Computed values

Y4BiO4Te in P4/mmm by DFT-r2SCAN => spectral width of the transparent region above the lowest plasmon frequency 1.11 eV, width of the photon-energy interval showing hyperbolic behaviour 1.30 eV, metric chroma (C*) 16, lightness L* 45, a* (+ red, − green) -2, b* -16
manganese cobalt germanide MnCoGe2 in P21, double counting: fixed, bands: r2scan, kelvin: 600 by r2SCAN+DMFT at 600 K with a fixed double counting => relative change in resistivity for a tenfold reduction in the assumed scattering rate 3 %, paramagnetic DMFT electronic thermal conductivity at 600 K 5.9 W m-1 K-1
MgBeSiO4 in Cmcm, temperature: 300 by Boltzmann equation in r2SCAN => mean κ_lat at T = 300 K obtained by solving the phonon Boltzmann equation with r2SCAN force constants 32.07 W m-1 K-1, κ_lat along the lowest-conductivity axis (T = 300 K, r²SCAN) 20.9 W m-1 K-1, lattice thermal conductivity anisotropy ratio κ_max/κ_min at 300 K (BTE, r2SCAN) 2.36, r2SCAN BTE mode-averaged phonon linewidth normalized by frequency at 300 K 0.90 %, proportion of κL due to wave-like phonon tunnelling at 300 K (Boltzmann equation, r2SCAN) 1.00 %
platinum thorium selenide Pt2ThSe4 in C2/m by r2SCAN+rVV10 => net magnetization 0.00 μB per atom
potassium magnesium bromide KMgBr3 in Pnma by r2SCAN+rVV10 => B0 30 GPa
technetium nitride Tc2N in P63/mmc by DFT-HSE06 => calculated Eg 0.00 eV
SeCl2 in P212121 by r2SCAN+D4 => calculated volume deformation potential aV of the bandgap 0.52 eV, pressure derivative of the band gap -59.4 meV per GPa, calculated volume deformation potential of the minimum direct band gap 0.47 eV
Sc2S3 (scandium(III) sulfide) in R-3c by r2SCAN+rVV10 => crystallographic density Dx 2.94 g cm⁻³, formation energy with respect to competing phases 36 meV/atom, atomization energy per atom 5.71 eV per atom; vs experimental value: Sc2S3 (Fddd): cohesive energy = 5.71 eV per atom (heats of formation); Sc2S3 (orthorhombic, Fddd): density = 2.91 g/cm³ (298 K)
InS9 in P-3 by HSEsol => cell volume per atom 28.7 Å^3/atom
cadmium hafnium oxide Cd2HfO4 in Pnma by an independent-particle absorption spectrum (r2SCAN, shifted to HSE06's gap) (remark: 0.83 eV above the gap) => absorption onset (α = 1 μm⁻¹) 3.77 eV
TlPO3 in P-421c, (101) surface by DFT-r2SCAN => surface energy γ 0.14 J/m^2
hafnium zirconium carbide HfZrC in R-3m by DFT-r2SCAN => calculated Eg 0.00 eV
BNH2 in Pmma by r2SCAN+rVV10 => cell volume per atom 8.6 Å^3/atom; vs experimental value: BNH2 (P43212): volume = 10.14 Å³/atom (diffraction)
PbTaS3 in Pnma by DFT-r2SCAN => charge-current spin polarization Pj (majority spin positive) 0.00 %, lowest Drude plasma frequency in any crystal direction 0.64 eV, intraband plasma frequency maximised over crystal directions 3.56 eV, resistivity–mean free path product 37.6 10⁻¹⁶ Ω m², minimum ρλ over the transport axes 14.2 10⁻¹⁶ Ω m², worst-axis ρλ product 266.6 10⁻¹⁶ Ω m²
manganese titanium oxide MnTiO4 in Cmmm by r2SCAN+U => maximum local magnetic moment 2.61 Bohr magnetons, net magnetization 0.00 T, FM stabilisation energy against the most favourable competing order -6 meV per magnetic atom
Li2Ru6Ag5Ge2Si3 in P4/mmm by DFT-r2SCAN => cell volume per atom 14.0 Å^3/atom